First-principles data

[WC] In5P4As in R3m (remark: doubtful: the gap is so narrow that the bands may be crossed or inverted): computed lowest direct band-gap energy E_dir = 0.124 eV
[PBEsol+D3] AlCl3 in C2/m, +2% biaxial strain in the (001) plane, other dimensions held: computed lowest direct band-gap energy E_dir = 5.086 eV
[r²SCAN] PbSnTi2O6 in P4/mmm: computed lowest direct band-gap energy E_dir = 1.516 eV
[rev-vdW-DF2] SnGe3Se3Te in Pm: computed lowest direct band-gap energy E_dir = 0.501 eV
[HSE03] Cd4SeTe3 in P-4m2: computed lowest direct band-gap energy E_dir = 1.278 eV
[LDA] boron nitride (BN) in P-6m2: computed lowest direct band-gap energy E_dir = 4.288 eV [experiment: BN (hexagonal (h-BN), P63/mmc): smallest direct gap 6.4 eV (film, 300 K, photocurrent spectroscopy)]
[PBEsol0] Sc2AlN3 in P-3m1, -0.8% uniaxial strain along [0001]: computed lowest direct band-gap energy E_dir = 3.669 eV
[HSE06@PBE] α-trisilicon tetranitride, -1.5% [11-20] uniaxial strain: computed lowest direct band-gap energy E_dir = 6.253 eV [experiment: unstrained Si3N4 (P31c): optical gap 5.6 eV (powder, diffuse reflectance edge)]